{"compound": "ordered Ge0.5Si3.5C", "space_group": "R3m", "system": "under 4 GPa", "method": "HSE06", "mean atomic volume [Å^3/atom]": 15.8}
{"compound": "In2GaAlAs4", "space_group": "P3m1", "method": "HSE06", "ΔH_f [eV atom⁻¹]": -0.42}
{"compound": "AlLaSeS", "space_group": "Pm", "system": "under biaxial strain of -1.6% in the (001) plane", "method": "GGA-PBEsol", "remark": "doubtful: differences from other cells or methods may come from unequal k-meshes, smearings or other settings; without LO-TO splitting", "highest optical phonon frequency at Γ [cm^-1]": 320}
{"compound": "NiCoAs", "space_group": "P4/nmm", "method": "HSE03", "remark": "doubtful: the average over energy may be far from the value at the Fermi level itself, and can even change the other way", "average DOS within approximately ±0.4 eV of the Fermi level [states/eV per atom]": 0.253}
{"compound": "InKS2", "space_group": "I-4m2", "method": "TPSS", "mean atomic volume [Å^3/atom]": 26.8, "experiment": "InKS2 (C2/c): volume 27.91 Å³/atom (diffraction)"}
{"compound": "BiLiNa3Cs2As", "space_group": "Pm", "method": "HSE06", "remark": "doubtful: two programs disagree under PBEsol; without LO-TO splitting", "highest optical phonon frequency at Γ [cm^-1]": 277}
{"compound": "Hf2CO", "space_group": "P4/mmm", "method": "HSE06", "Θ_D (elastic) [K]": 487.5}
{"compound": "t-Se", "method": "GW (G₀W₀@HSE06)", "calculated bandgap energy [eV]": 1.91, "experiment": "band gap 1.79 eV"}
{"compound": "SnAuNi2", "space_group": "Cmcm", "method": "HSE06", "remark": "doubtful: it includes the strain energy of another functional's geometry", "ΔH_f [eV atom⁻¹]": -0.12}
{"compound": "ordered InTe0.5S0.5", "space_group": "Pmn21", "method": "GGA-PBEsol", "remark": "doubtful: it relaxed to a cell whose proportions differ from the given one's by over 8%", "lowest optical phonon frequency at Γ (imaginary shown as negative) [cm^-1]": 32.48, "average high-frequency dielectric constant": 14.90, "orientationally averaged refractive index in the long-wavelength limit": 3.861}
{"compound": "Ge2S3", "space_group": "C2/m", "method": "SCAN", "average DOS within approximately ±0.2 eV of the Fermi level [states/eV per atom]": 0.306}
{"compound": "Zr2Ir3Cd2", "space_group": "R-3m", "system": "+1.2% uniaxial strain along [1-100]", "method": "rMS-RPBEl", "average DOS within approximately ±0.2 eV of the Fermi level [states/eV per atom]": 0.507}